DFT results

We ran r²SCAN on the (001) surface plane of CHf₃N₂ [Immm] (14.5 Å slab) and found that its vacuum work function is 2.80 eV.
When the (110) surface plane of AlAs (aluminium arsenide) (10.1 Å slab) is calculated with PW91, the calculated minimum direct energy gap is 1.324 eV. In the lab, bulk AlAs (F-43m) shows a smallest direct gap of 3.1 eV (300 K, at Gamma).
When a Sn_P center in BP (boron monophosphide) [Imm2] (-1.2% (110) epitaxial strain, dopant fraction 1/16) is calculated with GFN1-xTB (tight binding), the calculated widest band gap in the vicinity of the Fermi level is 1.328 eV and the calculated energy gap between occupied and unoccupied states is 0.000 eV. Measurements on undoped BP (F-43m) find a band gap of 2.0 eV (300 K).
When a film, in (111) orientation, of CdF₂ (cadmium(II) fluoride) (about 10 Å thick, with chlorine in place of the outermost fluorine) is calculated with r²SCAN, the E_vac − E_CBM is 5.01 eV.
When the (100) surface plane of AsIn₂N [Pmn2₁] (7.8 Å slab) is calculated with rSCAN, the calculated VBM–CBM gap is 0.99 eV.
We ran PBE on the (110) surface plane of 3C-carborundum [F-43m] (H-passivated thin film, t = 10.8 Å) and found that its E_vac − E_CBM is 3.18 eV.
When AlCu₆Sn [Pmm2] is calculated with LDA, the density of states within about 0.4 eV of the Fermi energy is 0.289 states/eV per atom and the frequency of the highest optical mode at Γ in the computed cell is 327.2 cm^-1.
We ran PBE on a Pt_Ru center in Co₃GeRuSi₃ [R3] (1 in every 4 substituted) and found that its total magnetic moment per cell is 1.56 μB and its largest atomic spin magnetic moment is 0.220 μB.